Simulation summary

Crystal & Symmetry & System & experimental value & Functional & Remark & Result \\
\hline
YAlGa2N4 & I-4 & - & - & r²SCAN & - & ρ 5.121 g/cm^3; average nearest-neighbour interatomic distance 1.970 Å; unit cell dimension a 4.692 Å; cell length c 9.171 Å; mean Al-site bond distance (CN = 4) 1.916 Å \\
GaPSe$_{3}$ & R$\bar{3}$ & - & - & rev-vdW-DF2 & - & ρ 4.674 g/cm^3; average nearest-neighbour interatomic distance 2.342 Å; unit cell dimension a 6.508 Å; cell length c 19.62 Å; mean Ga-site bond distance (CN = 6) 2.806 Å \\
Hf2ZrCN2 & C2/m & C2/m order & - & PBE & - & ρ 11.14 g/cm^3; average nearest-neighbour interatomic distance 2.274 Å; unit cell dimension a 5.621 Å; b lattice parameter 9.757 Å; cell length c 5.625 Å; conventional unit-cell parameter β 109.3 deg \\
Li$_{2}$MnO$_{8}$V$_{3}$ & R$\bar{3}$m & at 2 GPa & - & PBE & - & ρ 4.162 g/cm^3; average nearest-neighbour interatomic distance 1.948 Å; shortest V–X distance (X any atom) 1.972 Å \\
InGaAlAs3 & P3m1 & - & - & PBE & - & ρ 4.717 g/cm^3; average nearest-neighbour interatomic distance 2.512 Å; unit cell dimension a 4.166 Å; cell length c 10.22 Å; mean As-site bond distance (CN = 4) 2.554 Å \\
Ba$_{3}$O$_{9}$SnTi$_{2}$ & P4/mmm & - & - & PBEsol & - & ρ 6.513 g/cm^3; average nearest-neighbour interatomic distance 2.159 Å; unit cell dimension a 4.035 Å; cell length c 12.07 Å; mean Sn-site bond distance (CN = 6) 2.046 Å \\
GaSbSeTe$_{2}$ & C2/m & - & - & PBE+D3(BJ) & - & ρ 6.422 g/cm^3; average nearest-neighbour interatomic distance 2.831 Å; unit cell dimension a 19.33 Å; b lattice parameter 4.027 Å; cell length c 7.035 Å; conventional unit-cell parameter β 96.86 deg \\
Ag2SrTa2Te7 & I4/mmm & - & - & PBEsol & - & ρ 7.352 g/cm^3; average nearest-neighbour interatomic distance 2.820 Å; unit cell dimension a 5.472 Å; cell length c 23.51 Å; mean Ag-site bond distance (CN = 6) 2.866 Å \\
BiSbTe3 & R3m & - & - & PBE+D3(BJ) & - & ρ 7.287 g/cm^3; average nearest-neighbour interatomic distance 3.063 Å; unit cell dimension a 4.330 Å; cell length c 30.04 Å; mean first-shell distance at the Te site 3.118 Å \\
aluminum antimonide & - & - & density = 4.218 g/cm³ (sphalerite), a = 6.13 Å (zincblende, 293 K) & r²SCAN & - & ρ 4.178 g/cm^3; average nearest-neighbour interatomic distance 2.678 Å; unit cell dimension a 6.184 Å; mean Sb-site bond distance (CN = 4) 2.678 Å \\
fcc iron & - & - & density = 7.65 g/cm³ (γ, fcc, high-temperature phase), a = 3.591 Å (γ, fcc, 295 K) & PBE & not the ground state & ρ 8.678 g/cm^3; average nearest-neighbour interatomic distance 2.472 Å; unit cell dimension a 3.497 Å; mean Fe-site bond distance (CN = 12) 2.472 Å \\
Ru3Pt & Pmm2 & - & - & PBEsol & - & ρ 15.06 g/cm^3; average nearest-neighbour interatomic distance 2.651 Å; unit cell dimension a 2.719 Å; b lattice parameter 4.301 Å; cell length c 4.698 Å; mean Pt-site bond distance (CN = 12) 2.693 Å \\
Zn2LaTaN4 & I-4m2 & - & - & PBEsol & - & ρ 8.150 g/cm^3; average nearest-neighbour interatomic distance 2.153 Å; unit cell dimension a 4.337 Å; cell length c 10.98 Å; mean first-shell distance at the Zn site 2.328 Å \\
L12 GeNi$_{3}$ & - & - & a = 3.57 Å (ordered Cu3Au type) & PBEsol & - & ρ 9.423 g/cm^3; average nearest-neighbour interatomic distance 2.493 Å; unit cell dimension a 3.526 Å; mean Ge-site bond distance (CN = 12) 2.493 Å \\
CrN$_{2}$Zr & P$\bar{6}$m2 & - & - & PBE & doubtful & ρ 6.710 g/cm^3; average nearest-neighbour interatomic distance 2.175 Å; mean Cr-site bond distance (CN = 6) 2.152 Å \\
211 MAX phase AlCZr$_{2}$ & - & - & density = 5.3 g/cm³ (theoretical density from lattice parameters), a = 3.323, c = 14.57 Å (powder XRD) & PBEsol & - & ρ 5.411 g/cm^3; average nearest-neighbour interatomic distance 2.466 Å; unit cell dimension a 3.289 Å; cell length c 14.51 Å; mean Zr-site bond distance (CN = 3) 2.275 Å \\